Calculated properties

Fluorine on the nitrogen site in wurtzite GaN in #186 (charge state 0, off-center F resembling a vacancy-interstitial pair, defect density 1e20 cm⁻³) was studied in PBEsol (partly with r2SCAN force constants) + T-matrix and Boltzmann transport (remark: the same calculation in r2SCAN missed its lab check), where its 300 K lattice thermal conductivity k⊥c equals 76.6 W/m·K and its lattice thermal conductivity along the c axis at 300 K equals 75.7 W/m·K.
Within r2SCAN on r2SCAN+rVV10 geometries, the reaction Si-O + H2O → Si-OH + H-O of one molecule with one Si-O bond in amorphous SiOC (9 at.% C, no H, modeled as Si42C10O64) (arithmetic mean across 3 typical bonds) (remark: barely checked against measurements; the glass is a bond-switching model; probably about 0.2 eV too low, to judge by coupled cluster on molecules; at some sites the attacked bond doesn't fully break; at some sites it includes the molecule's move from another atom, where it may react more easily) is found to have a barrier to reaction from the molecule's energetically most favourable state beside the bond of 1.57 eV.
the isolated neutral K–Sr diatomic system (lowest electronic state found, positive when Sr carries the partial positive charge) was studied in scalar-relativistic r2SCAN, where its μ at 0.25 Å separation equals 3.15 D, its μ at 0.3 Å separation equals 2.37 D, its μ at 0.35 Å separation equals 1.60 D, its μ at 0.4 Å separation equals 0.42 D, its μ at 0.45 Å separation equals 0.00 D and its μ at 0.5 Å separation equals 0.06 D.
Within r2SCAN meta-GGA, the O interstitial at the a-SiO2/a-InGaZnO4 interface, structural model 2 (a-InGaZnO4, distance to interface 2 = 1.1 Å, q = +2: bonds to 2 In + 1 Zn, q = -2: bonds to 2 In + 1 Zn) (remark: one site in one model; shallow levels aren't counted; the defect moves or rebonds away from this site) is found to have a q(EF = E_VBM), a-InGaZnO4 of 1 e and a stable charge state with the Fermi level at the conduction band minimum of a-InGaZnO4 of -2 e.
Within HSE06-D3//r2SCAN+rVV10, MoF6 precursor or reactant on an unpassivated monoclinic HfO2(-111) surface (non-dissociative adsorption, θ = 0.76 nm⁻²) (remark: not checked against measurements; at best metastable, as a reacted form is lower in r2SCAN+rVV10) is found to have an adsorption energy (negative if bound) of -2.67 eV.
gaseous IrBr4 (name: iridium tetrabromide) was studied in B2GP-PLYP-D3(BJ)//ωB97X-D3(BJ) (remark: not checked against measurements; a ground state's spin is unsure), where its ionization energy without geometry relaxation equals 8.70 eV, its AIE equals 8.47 eV, its E(neutral) − E(anion) with both at the neutral equilibrium geometry equals 3.12 eV and its adiabatic EA equals 4.12 eV.
Within rev-vdW-DF2, monoclinic AlCl3 in #12 is found to have a V/N of 22 Å3/atom. Measurements on it find a volume of 22.09 Å³/atom (diffraction).
Bis(acetylacetonato)dioxomolybdenum adsorbed on amorphous TiO2 with 4.1 OH per 100 Å² of surface (cell footprint 1.46 nm²) was studied in r2SCAN+rVV10 (remark: a lower, reacted state exists; one patch of a glass that a learned potential made), where its shortest O–Ti distance between the molecule and the surface (O in the molecule, Ti in the surface) equals 2.19 Å, its shortest O–H distance between the molecule and the surface (O in the molecule, H in the surface) equals 1.89 Å and its sum of the Bader net atomic charges over the adsorbed molecule equals 0.07 e.
Within B2GP-PLYP-D3(BJ)//ωB97X-D3(BJ), the gas-phase dissociation AsMe → As + CH3 (remark: not checked against measurements) is found to have a dissociation energy at 0 K of 2.31 eV.
the reaction MoH2(EtCp)2* → MoH2(cyclo[C(CH2CH2)CHCHCHCH])(EtCp)* + H* on Mo(110) was studied in RPBE//rev-vdW-DF2 (remark: this method puts whole depositions too far uphill), where its energy change of the surface reaction, each species adsorbed on its own equals -0.15 eV.
Within ωB97M-V//ωB97X-D3(BJ), the gas-phase dissociative electron attachment e⁻ + MoMeF4 → MoF4⁻ + CH3 (remark: not checked against measurements) is found to have a thermodynamic energy threshold E_thr at 0 K of -0.63 eV.
The reaction GeCl4(g) + H* → GeCl3* + HCl(g) (exchange with a surface group; the two bonds swap partners) at a surface Si atom on H-terminated Si(110) (calculated in a cell of 1.25 square nanometers) was studied in RPBE//r2SCAN+rVV10 (remark: not checked against measurements), where its activation energy from the adsorbed state equals 2.72 eV, its ΔETS (vs. separated reactants) equals 2.90 eV, its activation barrier for the reverse reaction, starting from the adsorbed products equals 2.37 eV and its effective activation barrier E_eff (maximum height of any state above any preceding state, desorption included) equals 2.90 eV.
A Ga atom (with a share of the trapped electrons; neighbours O at 1.89, 1.92, 1.95 and 1.96 Å; nearest metal In at 2.62 Å; 1.95 Å from the defect) at an O vacancy (charge 0; the missing O was bonded to 2 In and 2 Ga; nearest metals In at 1.6 Å, Ga at 2.0 Å, Ga at 2.4 Å, In at 2.6 Å and Zn at 2.9 Å) in amorphous form of InGaZnO4 was studied in HSE06 ΔSCF on r2SCAN geometries (remark: not checked against measurements; a learned potential made the glass), where its Ga 2p chemical shift in binding energy, referenced to the average of all Ga sites in the defect-free film equals -0.22 eV.
Within transition-state theory on r2SCAN+rVV10, Si2Cl6 adsorbed on methyl-terminated amorphous SiO2 with residual OH (2.8 Si-CH3 and 1.4 OH per nm²), a model of SiOCH (cell footprint 1.45 nm²) (remark: not checked against measurements; one patch of a glass that a learned potential made; the slab may have a lower form) is found to have an Arrhenius activation energy of molecular desorption at 250 °C of 0.42 eV, a log10 of the prefactor of molecular desorption in s⁻¹ at 250 °C of 16.8, a log10[k_des,mol (s⁻¹)] at 150 °C of 11.7 and a log10[k_des,mol (s⁻¹)] at 250 °C of 12.7.
Within HSE06 (relaxed in HSE06), self-trapped holes (a peroxide at charge +2) in amorphous In-Ga-Zn oxide (In:Ga:Zn = 1:1:2) (on atoms within a few Å of an O site at the top of the valence band, originally bonded to Zn at 1.93 Å, Zn at 1.97 Å, Zn at 1.98 Å, Zn at 2.04 Å) (remark: a learned potential made the glass; not checked against measurements, and a related check on crystals missed; one site in one model) is found to have a trap depth Ec − Et (2+/0) of 1.75 eV, a trap depth Ec − Et (2+/+) of 1.36 eV, a trap depth Ec − Et (+/0) of 2.13 eV, a trap level Et − Ev (2+/0) of 0.85 eV, a trap level Et − Ev (2+/+) of 1.23 eV and a trap level Et − Ev (+/0) of 0.47 eV.
Al(C2H5)3Cl* → Al(C2H5)3* + Cl* on the Al-terminated Al3Ta(110) surface was studied in rev-vdW-DF2 (remark: this method puts whole depositions too far uphill), where its energy change of the surface reaction, each species adsorbed on its own equals -0.29 eV.
Within LC-ωPBE-D3(BJ)/SMD//B3LYP-D4, the aqueous-phase scission of the Si-O linkage by HF in the Si(CH3)2(OH)-OSi(OH)3 cluster representing a low-κ SiCOH dielectric (microsolvated by 3 extra waters, 1 mol/L etchant, associative route) (remark: this method missed its lab check) is found to have a complexation free energy at 25 °C (reactant complex minus separated reactants) of 13.6 kJ mol⁻¹, a free energy of the Si–F bond-forming transition state TS1 relative to the isolated reactants at 25 °C of 88.1 kJ mol⁻¹, a free energy of the adduct intermediate relative to the isolated reactants at 25 °C of 72.6 kJ mol⁻¹, a Gibbs free energy of TS2 (Si–O bond cleavage with H transfer) relative to the separated reactants at 25 °C of 81.3 kJ mol⁻¹ and a Gibbs free energy change from the separated reactants to the product complex at 25 °C of 14.5 kJ mol⁻¹.
antipolar orthorhombic (Pbca) Hf0.5Zr0.5O2 with Y on 6.25% of the cation sites and compensating vacancies on 1.56% of the O sites (clamped to the polar phase's (111) plane at -3% biaxial strain, in its own lowest orientation, one quasi-random Hf15Zr15Y2O63 cell) was studied in HSE06 on r2SCAN+rVV10 geometries (remark: not checked against measurements), where its ΔE_HOMO relative to the polar Pca2_1 film, aligned at the anions equals -0.09 eV and its CBO with respect to the polar Pca21 film, aligned at the anions equals -0.11 eV.
Within binary-encounter-Bethe (BEB) theory on Hartree-Fock orbitals with an ωB97M-V threshold, gaseous MoH2 (name: molybdenum dihydride) (remark: not checked against measurements; Hartree-Fock's electronic state may differ from DFT's) is found to have a maximum total electron-impact ionization cross section of 6.77 Å² and an electron energy at the peak of the ionisation cross section of 62 eV.
Within transition-state theory on rev-vdW-DF2//r2SCAN+rVV10, the reaction SiMe2(NMe2)2 → SiMe2(NMe2)* + NMe2* (SiMe2(NMe2)2 = bis(dimethylamino)dimethylsilane) on bare W(110) surface (1.13 nm² surface unit cell, gas-phase pressure of 10 Pa) (remark: this method missed its lab check on sticking probabilities; crowded by its periodic images) is found to have a log10 of the net rate per site in s⁻¹ at 150 °C, for this reaction in the absence of competing ones of 4.3, a log10 of the net rate per site in s⁻¹ at 250 °C, for this reaction in the absence of competing ones of 4.3, a log10 of the net rate per site in s⁻¹ at 350 °C, for this reaction in the absence of competing ones of 4.2 and a log10 of the net rate per site in s⁻¹ at 450 °C, for this reaction in the absence of competing ones of 3.6.
the formation of [Ga(C3H4N2)(H2O)5]³⁺ from [Ga(H2O)6]³⁺ and C3H4N2 in water with loss of H2O (ligand, in any protonation state: pyrazole) was studied in ωB97M-V/SMD//B3LYP-D4 with no outer waters (remark: this method missed its lab check; the method's mean absolute error on like measurements is 8.1 log units), where its log10 of the association constant at 25 °C equals 3.4 and its standard reaction free energy ΔG° at 25 °C equals -19.2 kJ mol⁻¹.
Within ωB97X-D3(BJ), the product complex of the gas-phase silylation WOF4 + Si2H6 → WO(SiH3)F3 + SiH3F (singlet) is found to have an entropy relative to the separated reactants at 298 K and 1 bar of -130.5 J/(mol K) and a Hirshfeld charge of the first reactant fragment of -0.20 e.
Within RPBE//r2SCAN+rVV10, H2O adsorbed on a full inhibitor layer of methanesulfonic acid (bound by MeSO3H → CH3SO3* + ½ H2; 5.4 per nm²) on bare Cu(111) (1.48 nm² cell) (remark: r2SCAN+rVV10 missed its lab check on layers' densities and losses; includes a rearrangement of the surface) is found to have a non-dissociative adsorption energy (negative if bound) of 0.71 eV.
Within harmonic transition-state theory on RPBE//rev-vdW-DF2, the reaction cyclo[CH(O)CH2CH2CHCHCH]* → cyclo[CCHCH(O)CH2CH2CH]* + H* on Ru(0001) is found to have a log10(k1/s⁻¹), forward step, T = 200 °C of 8.4, a log10(k1/s⁻¹), forward step, T = 300 °C of 9.3, a log10(k1/s⁻¹), forward step, T = 400 °C of 9.9 and a log10 of the reverse rate coefficient in s⁻¹ per surface site at 300 °C, for unit coverages of the reacting species of 8.8.
Within ωB97X-D3(BJ), the transition state of the gas-phase abstraction NbCl5 + H → NbCl4 + HCl (doublet path) is found to have a Nb···Cl separation in the bond undergoing cleavage of 2.33 Å, a Nb–Cl Mayer BO (bond being broken) of 1.03, an interatomic distance R(H-Cl) of the incipient bond of 2.02 Å and a Mayer bond order of the incipient H···Cl bond of 0.14.
Within ωB97X-D3(BJ), gaseous Pt(C2H4)(CO)2⁻ (doublet, anion of: dicarbonyl(ethylene)platinum) is found to have a Hirshfeld atomic charge of Pt of 0.04 e, a q_Hirshfeld(C2H4) of -0.38 e, a Hirshfeld charge on each CO ligand of -0.33 e, an integrated spin density on the Pt atom (Hirshfeld partitioning) of 0.25, a Hirshfeld spin population on the ethylene ligand of 0.08 and a Hirshfeld spin population per carbonyl ligand of 0.34.
the aqueous [ZnCl(OH)(H2O)2] complex (tetrahedral geometry, singlet state) was studied in B3LYP-D4/C-PCM with 12 explicit outer waters, where its average Zn–Cl bond length equals 2.286 Å, its average zinc–hydroxide bond distance equals 1.936 Å, its Zn–water bond distance (avg.) equals 2.032 Å, its no. of H-bonds donated to outer H₂O equals 4 and its number of hydrogen bonds donated to the solute by outer-shell water molecules equals 3.
the gas-phase electron-impact dissociative ionization SiBrI + e⁻ → I⁺ + SiBr + 2e⁻ was studied in r2SCAN-D4//ωB97X-D3(BJ) (remark: not checked against measurements), where its thermodynamic energy threshold E_thr at 0 K equals 13.30 eV.
AuCu3-type MgPd3 ((001) single crystal, transport along [100], fully diffuse surface scattering (p = 0)) was studied in r2SCAN + a Boltzmann size-effect model (remark: not checked against measurements; its bulk resistivity comes from a calculation that missed its lab check), where its 295 K resistivity of a square nanowire, 5 nm × 5 nm cross-section equals 26.7 μΩ cm, its 295 K resistivity of a square nanowire, 10 nm × 10 nm cross-section equals 18.0 μΩ cm and its 295 K resistivity of a square nanowire, 20 nm × 20 nm cross-section equals 13.1 μΩ cm.
the gas-phase ion-pair formation e⁻ + ZnH(OtBu) → ZnH⁻ + OtBu⁺ (rearranged) + e⁻ was studied in ωB97M-V//ωB97X-D3(BJ) (remark: not checked against measurements; unsure, as CCSD(T) disagrees), where its thermodynamic energy threshold E_thr at 0 K equals 8.81 eV.
the gas-phase reaction SiH3(GeH3) → SiH2 + GeH4 was studied in transition-state theory on r2SCAN-D4//ωB97M-V (remark: not checked against measurements; the saddle lies below the separated products), where its log10 k_uni (s⁻¹) in the high-pressure limit at 200 °C equals -12.0, its log10 k_uni (s⁻¹) in the high-pressure limit at 300 °C equals -7.0 and its log10 k_uni (s⁻¹) in the high-pressure limit at 400 °C equals -3.5.
Tin on the lanthanum site in rhombohedral LaAlO3 in #167 was studied in HSE06 hybrid DFT (remark: this method missed its lab check), where its most positive stable charge equals 1 e and its minimum stable charge state equals -1 e.